Simulation summary

## GaAlB$_2$N$_4$ (space group P3m1), Cd-on-Ga substitution (Cd$_{Ga}$), 1-in-4 replacement
DFT-HSE06 results
remark: doubtful
computed widest gap near the Fermi level: 3.192 eV
net spin moment of the cell: 0.998 μB
largest spin moment on one atom: 0.231 μB

## wurtzite SiC
PBEsol+D3 results
volume: 10 Å³/atom
expt.: volume 10.34 Å³/atom (diffraction)

## Pt5SSe7Te2 (space group Cm), Cl substituting for Se (site 7 of 7), 14.3% Cl
r2SCAN+rVV10 results
density of states within about 0.4 eV of the Fermi level: 0.323 states/eV per atom

## Zn$_2$SiO$_4$ (space group Pbam)
rigid-ion Morse (force field) results
remark: without LO-TO splitting
highest zone-center phonon frequency: 902 cm-1

## SnGePI (space group Pmn2$_1$)
rev-vdW-DF2 results
formation energy: -0.3 eV/atom

## CeMn2Ge2 (space group I4/mmm), neutral Ce-on-Mn antisite, 25-atom cell, chemical potentials of the pure elements
DFT-PBEsol results
formation energy: 2.1 eV

## cubic diamond (C)
HSE06@PBE results
computed band gap: 5.3 eV
expt.: band gap 5.5 eV (diamond, 298 K)

## SrCuP (space group P63/mmc), Si substituting for P, 1 in 8
DFT-PBE results
density of states within about 0.4 eV of the Fermi level: 0.160 states/eV per atom

## BiSbTe$_3$ (space group R3m), 2D sheet, layer count 2
GLLB-SC results
computed band gap: 0.8 eV

## InGaP$_2$ (space group P3m1), (11-20)-oriented surface, slab thickness = 6.0 Å
DFT-PBEsol results
ionization energy: 5.5 eV

## zinc-blende GaN, neutral vacant Ga site (Va$_{Ga}$), 32-atom supercell, N-rich conditions
DFT-PBEsol results
formation energy: 6.4 eV

## CaZrCo$_4$Si$_4$ (space group C2/m), (010)-oriented surface, slab thickness = 3.8 Å
DFT-PBEsol results
mean distance to the nearest neighbour: 2.313 Å
distance between the film's outermost nuclei: 2.483 Å
shortest distance between two atoms: 2.202 Å

## Hf2Te3S3, neutral Te vacancy (next to 1 S) in a sheet, 32-atom cell
WC results
remark: doubtful
work function: 5.0 eV

## BeGeAs2 (space group R3m), (11-20) surface, 9.7 Å film
RPBE results
electron affinity: 4.7 eV

## InGa$_3$Al$_2$Sb$_6$ (space group P3m1), neutral vacant Al site (Va$_{Al}$) (site 1 of 2), 36-atom simulation cell
r2SCAN+D3(BJ) results
remark: doubtful: the moment doesn't fit the electron count, so bands are partly filled on this k-mesh
net spin moment of the cell: 0.673 μB
largest spin moment on one atom: 0.080 μB

## CaCuP (space group P6$_3$/mmc), (11-20)-oriented surface, slab thickness = 6.0 Å
DFT-r2SCAN results
electron affinity: 3.4 eV

## Al$_4$As$_3$Sb (space group Amm2)
GW (G0W0 from PBEsol) results
computed band gap: 1.4 eV

## body-centered tetragonal Sn (space group I4/mmm)
DFT (LDA) results
density of states within about 0.4 eV of the Fermi level: 0.532 states/eV per atom

## ZrTi$_3$O$_8$ (space group I-42m)
DFT-r2SCAN results
formation energy: -3.4 eV/atom

## Ga$_5$PAs$_4$ (space group R3m)
DFT-PBE results
hole mass (harmonic mean over directions): 0.066 m_e

## NbRu$_2$Al (space group P4/mmm), (110)-oriented surface, slab thickness = 6.6 Å
PET-MAD-S 1.6 (machine-learned potential) results
surface energy: 2.6 J/m2

## Li$_2$AgSn (space group Fm-3m), (110)-oriented surface, slab thickness = 6.9 Å
DFT-PBE results
work function: 3.9 eV

## MgO (space group Fm-3m)
DFT-PBE results
shear modulus (Hill average): 120.0 GPa
Young's modulus (Hill average): 285.2 GPa
elastic constant C11: 275.3 GPa
elastic constant C12: 91.17 GPa
elastic constant C44: 143.3 GPa
Poisson's ratio (Hill average): 0.188
expt.: shear modulus 130.2 GPa (experimental value quoted from Sinogeikin and Bass), Young's modulus 320 GPa (cubic), C11 297.08 GPa (single crystal, 298 K), C12 95.1 GPa (rock salt, single crystal, 300 K, Brillouin light scattering with XRD), C44 155 GPa, Poisson's ratio 0.18 (298 K)

## TlPbI$_3$ (space group Cmcm)
HSE06@PBE results
computed band gap: 2.8 eV
expt.: band gap 2.3 eV